{"compound": "cubic cadmium fluoride", "method": "r2SCAN", "shear modulus (Hill average) [GPa]": 35.12, "Young's modulus (Hill average) [GPa]": 95.61, "elastic constant C11 [GPa]": 190.6, "elastic constant C12 [GPa]": 76.66, "elastic constant C44 [GPa]": 25.13, "measured": "shear modulus 33 GPa, C11 182.7 GPa, C12 66.2 GPa (fluorite, single crystal, 295 K), C44 21.75 GPa"}
{"compound": "Sn2SiGe3", "space_group": "Imm2, #44", "system": "+1% biaxial strain in the (001) plane", "method": "PET-OMat-S (machine-learned potential)", "energy relative to the unstrained cell [meV/atom]": 1.380, "mean in-plane stress, positive in tension [GPa]": 0.800}
{"compound": "Tl2Ga2SSe3", "space_group": "P3m1, #156", "system": "at 1.5 GPa", "method": "HSE06", "remark": "doubtful: the step to a band edge, which was taken from another method's bands, may not hold here", "computed smallest direct gap [eV]": 0.551}
{"compound": "Mn3BN3", "space_group": "P4/mmm, #123", "method": "rVV10", "volume [Å³/atom]": 9.2}